Calculated properties

KC4N3 (P-1) by r2SCAN meta-GGA => volume per atom 17.9 Å³ per atom
Mg8SiTe (No. 99) by r2SCAN meta-GGA => volume per atom 22.4 Å³ per atom
Cs2MgH4 (No. 139) by r²SCAN+rVV10 => volume per atom 18.9 Å³ per atom; vs lab value: Cs2MgH4 (Pnma): volume = 23.59 Å³/atom (diffraction)
YP2O6F (No. 24) by r2SCAN meta-GGA => volume per atom 14.6 Å³ per atom
SrPtPb (No. 62) by r2SCAN meta-GGA => volume per atom 25.8 Å³ per atom
Sr6Hg4Si (No. 123) by r2SCAN meta-GGA => volume per atom 32.8 Å³ per atom
HgPtS2 (No. 14) by r²SCAN+rVV10 => volume per atom 20.6 Å³ per atom
PbPtSe (R3) by r2SCAN meta-GGA => volume per atom 22.2 Å³ per atom
CsRbCl2F2 (No. 107) by r2SCAN meta-GGA => volume per atom 26.9 Å³ per atom
MgRh6P4 (P-6m2), no spin by r2SCAN meta-GGA => volume per atom 13.7 Å³ per atom; vs lab value: MgRh6P4 (P-6m2): volume = 13.69 Å³/atom (diffraction)
SrZn2As2 (P-3m1) by r²SCAN+rVV10 => volume per atom 22.1 Å³ per atom
LiAlBr4 (Cmcm) by rev-vdW-DF2 => volume per atom 27.6 Å³ per atom
Rb2CaS2 (Ibam) by r²SCAN+rVV10 => volume per atom 34.0 Å³ per atom
ThRhSi2 (No. 63) by DFT (PBEsol) => volume per atom 18.2 Å³ per atom
LiSrAl3N4 (P-1) by r2SCAN meta-GGA => volume per atom 11.5 Å³ per atom
Ho2Ag3Cd2Al (No. 166) by r2SCAN meta-GGA => volume per atom 20.3 Å³ per atom